Computed values

Within r²SCAN, N2OTi2 [I4/mmm, No. 139] (remark: without LO-TO splitting) is found to have a highest phonon wavenumber at q = 0 (without LO–TO splitting) of 777 1/cm.

Within r²SCAN, MgO3V [Cmcm, No. 63] (-1% axial strain in the [001] direction) is found to have a magnetic moment of 0.20 μB/atom.

Within HSE06, chalcopyrite AgInSe2 [I-42d, No. 122] (-4.5% axial strain in the [110] direction) is found to have a cell volume per atom of 27.9 Å3/atom. Experiment gives unstrained AgInSe2 (I-42d) a volume of 27.27 Å³/atom (diffraction).

Within r²SCAN, Al3P2As [Imm2] (+1.6% biaxial strain in the (001) plane, other dimensions held) is found to have a theoretical smallest direct gap of 1.984 eV.